hexagonal BiSnAu₂ (space group P6̄m2)
functional: PBEsol
remark: without LO-TO splitting
highest optical phonon frequency at Γ: 155 cm^-1

CuAu-I-type GaAs₀.₅Sb₀.₅
functional: PBEsol
lowest optical-branch frequency at the BZ center (negative for an imaginary mode): 58.75 cm^-1

MoSeTe, two-dimensional structure, +1.2% in-plane biaxial strain
functional: LDA
remark: doubtful
E_vac − E_VBM: 5.8 eV

hexagonal InN (space group P6̄m2)
functional: PW91
atomic volume: 14 A^3/atom
expt.: InN (P63mc): volume 15.39 Å³/atom (diffraction)

AuGaSTe (space group R3m), at 1 GPa
functional: PBE+D3(BJ)
atomic volume: 25 A^3/atom

VTaO4 (space group R-3m)
functional: PBE
atomic volume: 10 A^3/atom

LaAlO3 (space group P3m1)
functional: PBEsol
E_f: -2.8 eV atom⁻¹
expt.: La2Al2O6 (R-3c): formation enthalpy -3588 kJ/mol, or -3.7185 eV/atom (298 K)

Mn5Co3N2 (space group Pmm2)
functional: AM05
remark: doubtful: it includes the strain energy of another functional's geometry
E_f: -0.1 eV atom⁻¹

cubic ZrBaO₃ (space group Pm3̄m), +1.6% biaxial (110) strain at constant perpendicular cell length
functional: PBE
static dielectric constant: 114
expt.: unstrained ZrBaO3 (Pm-3m): static permittivity 43 (ceramic, at 1 MHz)

orthorhombic Au₂Rb₅CsGe₈ (space group Pmm2), biaxial ε∥ = -2.4%, (001) plane
functional: PBEsol
hole effective mass (harmonic mean over directions): 0.459 m_e
E_strain: 5.221 meV atom⁻¹
mean biaxial stress (tension positive): -1.039 GPa

triclinic Pb₂BaAs₂O₈ (space group P1)
functional: PBE
hole effective mass (harmonic mean over directions): 1.765 m_e

Fe3Co2Pt (space group P-3m1)
functional: PBE
magnetization M: 2.1 Bohr magnetons per atom

ZnSbS (space group Pnma)
functional: PBEsol
atomic volume: 25 A^3/atom

β-Sn₃N₄ (space group P6₃/m)
functional: SevenNet-0+D3(BJ) (machine-learned potential)
lowest optical-branch frequency at the BZ center (negative for an imaginary mode): 55.96 cm^-1

Ge3SO6 (space group P21/m)
functional: LDA
atomic volume: 13 A^3/atom

orthorhombic ZnK₄P₂ (space group C222₁), biaxial ε∥ = +1.5%, (001) plane
functional: PET-OMAD-S+D3(BJ) (machine-learned potential)
atomic volume: 29 A^3/atom
expt.: unstrained ZnK4P2 (R-3m): volume 34.53 Å³/atom (diffraction)

pyrite-type HInO₂
functional: WC
calculated minimum direct band gap: 1.655 eV
expt.: HInO2 (Pmn21): optical gap 3.7 eV (at an unstated temperature, by diffuse reflectance, on a powder)

monoclinic ordered W₀.₁₂₅Mo₀.₈₇₅ (space group P2/m), shear strain of +3.6% between the [001] and [010] directions
functional: PBEsol
electronic DOS in a window of about ±0.2 eV centered on the Fermi energy: 0.631 states/eV per atom
E_strain: 7.254 meV atom⁻¹
shear stress: 4.332 GPa

tetragonal AlNaTe₂ (space group I4/mcm), +3% [100] uniaxial strain
functional: PBE+D4
atomic volume: 28 A^3/atom

monoclinic GeSi₂N₄ (space group Pm)
functional: PBEsol
calculated band gap: 3.5 eV

InGa3P2As2 (space group Pmm2), +0.5% biaxial strain in the (001) plane
functional: MACE-MPA-0 (machine-learned potential)
atomic volume: 24 A^3/atom

orthorhombic Sn₈AuPd (space group C222), biaxial ε∥ = +1.5%, (001) plane
functional: MACE-MPA-0 (machine-learned potential)
atomic volume: 26 A^3/atom

tetragonal TiZrBa₂O₆ (space group P4/mmm), +2.4% [001] uniaxial strain
functional: PBEsol
a-axis lattice constant: 4.078 angstrom
c: 8.324 angstrom
mass per unit volume: 6.114 g/cm³
mean nearest-neighbour (NN) spacing: 2.183 angstrom
shortest bond length from Zr to its first coordination sphere: 2.039 angstrom
longest Zr–neighbour distance in the first coordination sphere: 2.182 angstrom

HfTi3Si4 (space group P21/m)
functional: r²SCAN
atomic volume: 15 A^3/atom